crystal	symmetry	case	theory	remark	result	measured
B5 C1 Zr6	P4/mmm	-	r²SCAN+rVV10	-	volume 14.4 Å^3/atom	-
Cu2 Hf1 Sc3	P4/mmm	-	DFT-LDA	-	N(E) within ~0.4 eV of E_F 1.051 states/eV per atom	-
ordered Ge0.25Si0.75	P-6m2	-	HSE06 hybrid DFT	-	volume 20.7 Å^3/atom	-
Ir4Tl4AlB	C2/m	-	PET-OMAD-S (machine-learned potential)	-	frequency of the lowest Γ-point optical mode (negative values denote imaginary frequencies) 54.25 1/cm	-
C1 Cu1 Nb2 S2	P3m1	-	SevenNet-0 (machine-learned potential)	-	volume 14.9 Å^3/atom	-
Al3 Cu2 Sr1	P6/mmm	-	HSE06 hybrid DFT	-	volume 18.2 Å^3/atom	-
O4 Sc2 Zn1	R3m	under an applied pressure of 8 GPa	r2SCAN meta-GGA	without LO-TO splitting	ω_max(Γ) 706 1/cm	-
wurtzite GaAs	P6_3mc	-	GFN1-xTB (tight binding)	without LO-TO splitting	ω_max(Γ) 216 1/cm	GaAs (P63mc): highest zone-centre phonon 267 cm⁻¹ (nanostructure, Raman scattering at room temperature)
Ca1 Li2 O4 Ti1	I-42m	-	DFT (PBEsol)	-	bulk modulus K 84 GPa	-
ordered FrBr0.75I0.25	Cmmm	-	LC-ωPBE	-	frequency of the lowest Γ-point optical mode (negative values denote imaginary frequencies) 18.47 1/cm	-
C49 ZrSi2	-	uniaxial strain ∥ [100]: +1.5%	WC	-	N(E) within ~0.2 eV of E_F 0.271 states/eV per atom	-
Ba1 O4 Sb2	R-3m	-	rVV10	-	hole eff. mass (directional harmonic avg.) 1.223 m_e	-
YPd2Al3	P6/mmm	-1.5% biaxial strain in the (10-10) plane	r²SCAN+SOC	-	N(E) within ~0.2 eV of E_F 0.394 states/eV per atom; energy relative to the unstrained structure 6.563 meV/atom; average of the two in-plane principal stresses (tension taken as positive) -3.991 GPa	-
ordered Sc0.5In0.25Ga0.25N	Cmmm	-	HSE06 hybrid DFT	-	computed energy band gap 1.59 eV	-
In1 K1 O2	P6_3/mmc	+1% (11-20) biaxial strain	DFT (PBEsol)	-	energy relative to the unstrained structure 1.606 meV/atom; average of the two in-plane principal stresses (tension taken as positive) 1.768 GPa	-
Cl4 Fe1 Li1	Cmmm	-	r2SCAN meta-GGA	doubtful: it relaxed to a cell whose proportions differ from the given one's by over 8%	net spin moment 0.00 μB/atom	-
ordered Ca0.25Sr0.75S	P4/mmm	-	DFT-LDA	-	computed lowest direct band-gap energy E_dir 2.090 eV	-
Ag1 Ga1 Ti6	P-6m2	-	PET-OMat-S (machine-learned potential)	-	C44 51.34 GPa; VRH Poisson's ratio 0.300; longitudinal sound speed in the polycrystalline material 5.542 km s⁻¹; transverse wave speed c_T in a polycrystalline solid 2.961 km s⁻¹; elastic Debye temperature θ_D 384.3 K	-
O2 S1 Se1 Sn1 Sr2	Cm	+1% (100) biaxial strain	r2SCAN meta-GGA	-	frequency of the lowest Γ-point optical mode (negative values denote imaginary frequencies) 76.67 1/cm; average electronic part of the relative permittivity 4.960; isotropically averaged refractive index n(λ → ∞) 2.227	-
Cu2MoBr6	R-3	-2.4% biaxial strain in the (0001) plane	rVV10	-	volume 25.3 Å^3/atom	-
In3 Li1 Sc3 Si2	P-62m	at the lattice parameters of Sc3CuIn3Si2	DFT-LDA	-	N(E) within ~0.2 eV of E_F 0.476 states/eV per atom	-
wurtzite ZnS	P6_3mc	+1% (10-10) biaxial strain	HSE06 hybrid DFT	-	computed energy band gap 3.32 eV	unstrained ZnS (2H, P63mc): band gap 3.91 eV (2 K, gap at Gamma)
BaAuSn	P63/mmc	-0.75% biaxial strain in the (11-20) plane	r²SCAN+SOC	-	N(E) within ~0.2 eV of E_F 0.974 states/eV per atom; energy relative to the unstrained structure 0.715 meV/atom; average of the two in-plane principal stresses (tension taken as positive) -0.461 GPa	-
SnPbGe3Si3	Pm	-	DFT (PBEsol)	-	d_min(Ge–first shell) 2.426 Å; longest Ge–X distance (X = first-shell neighbor) 2.658 Å	-